Simulation summary

According to HSE06 hybrid DFT, BiCu3O2(SeO3)2Cl francisite has a μ_spin(Cu) of 0.75 μB.

According to RPBE, hambergite (Be2(BO3)(OH)) has an average volume per atom of 9 A^3/atom. In the lab, it shows a volume of 8.25 Å³/atom (diffraction).

At the PBE+U level, Mn5Si3O12 garnet shows a calculated Eg of 1.3 eV.

At the DFT (PBE) level, orthorhombic silver sulfate shows an E_form of -0.8 eV/atom. Measurements on Ag2SO4 (Fddd) find a formation enthalpy of -170 kcal/mol (298 K).

At the HSE06, corrected for spin-orbit coupling level, alpha-Cs3Sb2Cl9 [P321] shows an E_form of -1.5 eV/atom.

At the DFT-LDA level, Na2In2SiS6 [Cc] shows an E_form of -0.9 eV/atom.

According to vdW-DF2, La3Te4 [I-43d] has a longitudinal sound velocity of 3.04 km/s, a shear-wave speed of 1.32 km/s and a TD of 135 K. When it is measured, the Debye temperature is 205 K (calorimetric, low-temperature heat capacity).

According to optB88-vdW, NaBaP3O9 [P212121] has an average volume per atom of 14 A^3/atom. Experimentally, it has a volume of 14.02 Å³/atom (diffraction).